First-principles data

- L12 ZrPt3, biaxially strained by +1.5% in the (001) plane: HSE06 hybrid DFT calculated Eg 0.0 eV
- Mo3S2Se4 (P-3m1): r2SCAN meta-GGA calculated Eg 0.0 eV
- MgY2F8 (C2/m), +3% uniaxial strain along [010], other dimensions held: HSE06 hybrid DFT calculated Eg 9.5 eV
- Al2S2ClBr (Cm): HSE06+D3 calculated Eg 4.5 eV
- Fe2Ni (Cmmm): PBEsol+SOC calculated Eg 0.0 eV
- Lu2C3N6 (R32): HISS calculated Eg 5.5 eV
- Mo5Nb3 (P4/mmm), with the lattice vectors of Ta5Nb3: HSE06 hybrid DFT calculated Eg 0.0 eV
- CaAg5 (P6/mmm): r2SCAN+SOC calculated Eg 0.0 eV
- NbCo2Si2 (I4/mmm): AM05 calculated Eg 0.0 eV
- Mn5FeAl3 (Fmm2): DFT (PBEsol) calculated Eg 0.0 eV
- Ag2ZnO2 (Ibam): HSE06 hybrid DFT calculated Eg 1.7 eV
- NbAs (P-6m2): mBEEF calculated Eg 0.0 eV [lab value: NbAs (I41md): band gap 0 eV (metallic, no gap)]
- La4S2TeSeH4 (C2/m), +0.8% biaxial strain in the (001) plane: TPSSh calculated Eg 2.6 eV
- TiZr3SSe7 (P3m1): HSE06+D3(BJ) calculated Eg 0.4 eV
- In3Al2P5 (I-4m2): rev-vdW-DF2 calculated Eg 1.2 eV [lab value: In3Al2P5 (alloy, P63mc): band gap 2.23 eV (nanostructure, 300 K, photoluminescence)]
- MgCdH2O2F2 (Pm): DFT (PBEsol) calculated Eg 2.8 eV